With PBE0, we obtain for cubic lead(II) titanate (started as Pmmm) a theoretical smallest direct gap of 3.442 eV.

Calculations on Ge3Si5C4 in P3m1, #156 with PET-OMat-S (machine-learned potential) (remark: without LO-TO splitting) yield a top optical phonon of 819 cm-1.

With GGA-PBE, we obtain for a 2D sheet of germanium(II) selenide (+3% biaxial strain in its plane) an energy relative to the unstrained cell of 9.949 meV/atom and a mean in-plane stress, positive in tension of 1.279 N/m.

Calculations on Ni4Re in I4/m, #87 with LDA (remark: doubtful) yield a density of states within about 0.2 eV of the Fermi level of 0.592 states/eV per atom.

Calculations on Cu3NiPt2 in P-3m1, #164 with GGA-PBE yield a net moment of 0.14 μB/atom.

Calculations on a 2D sheet of BiMnSbTe4 with WC yield an ionization energy of 4.45 eV.

With GGA-PBE, we obtain for Fe3RhN in Pm-3m (+0.8% biaxial strain in the (111) plane) a density of states within about 0.2 eV of the Fermi level of 1.162 states/eV per atom, a spin polarisation near the Fermi level of -7.40 % and a largest spin moment on one atom of 2.197 μB.

Calculations on GaSc2AlN4 in C2/m, #12 with GGA-PBE yield a hole mass (harmonic mean over directions) of 0.601 m_e.

With LDA, we obtain for Al2AgCuSc4 in P4/mmm, #123 (+1% biaxial strain in the (001) plane) a volume of 18.2 Å³/atom.

With GGA-PBE, we obtain for WN2 in P63/mmc a volume of 9.7 Å³/atom. Measurements on WN2 (R-3m) find a volume of 13.18 Å³/atom (diffraction).

Calculations on Pb3SeTe2 in P-3m1, #164 (at 2 GPa) with HSE06@PBE yield a theoretical smallest direct gap of 0.893 eV.

Calculations on Cu3PBi in Pmm2, #25 with PET-OMat-S (machine-learned potential) yield a bulk modulus of 65 GPa.

Calculations on Ga4P2AsSb in R3m, #160 with GGA-PBE (remark: without LO-TO splitting) yield a top optical phonon of 343 cm-1.

With rev-vdW-DF2, we obtain for Ga4Se3S in P3m1, #156 (-4.5% biaxial strain in the (0001) plane) a mean electron mass of 0.38 m_e.

With HSE06@PBE, we obtain for defect chalcopyrite zinc gallium sulfide a theoretical smallest direct gap of 3.462 eV.

Calculations on TiSc2PbO6 in R32, #155 (at 3 GPa) with HSE06 yield a theoretical band gap of 2.48 eV.

With GGA-PBE, we obtain for NiCoRu2Si8 in P4mm, #99 (at 6 GPa) a density of states within about 0.4 eV of the Fermi level of 0.394 states/eV per atom.

Calculations on Cs2SiTe4 in P-1 with r2SCAN+D4 (remark: doubtful: it includes the strain energy of another functional's geometry) yield an energy of formation of -0.73 eV/atom.

Calculations on WMoReS9 in P3m1, #156 with LDA yield a volume of 24.3 Å³/atom.

With r²SCAN, we obtain for V2GeO4F2 in Pnma, #62 (-2% biaxial strain in the (100) plane) (remark: doubtful: the run may have ended in a false, metastable or unconverged electronic or spin state) a mean in-plane stress, positive in tension of -2.353 GPa.

Calculations on CrMoW3N5 in P3m1, #156 (+0.5% uniaxial strain along [0001]) with GGA-PBEsol yield a theoretical band gap of 0.00 eV.

With GGA-PBEsol, we obtain for SiSn in Pmma, #51 (-1.2% biaxial strain in the (100) plane) (remark: without LO-TO splitting) a top optical phonon of 406 cm-1.

Calculations on Cd3CTe in Pmmm with RPBE yield a volume of 24.5 Å³/atom.

With SevenNet-0 (machine-learned potential), we obtain for Ti2YCsO6 in P4/mmm, #123 (remark: without LO-TO splitting) a top optical phonon of 755 cm-1.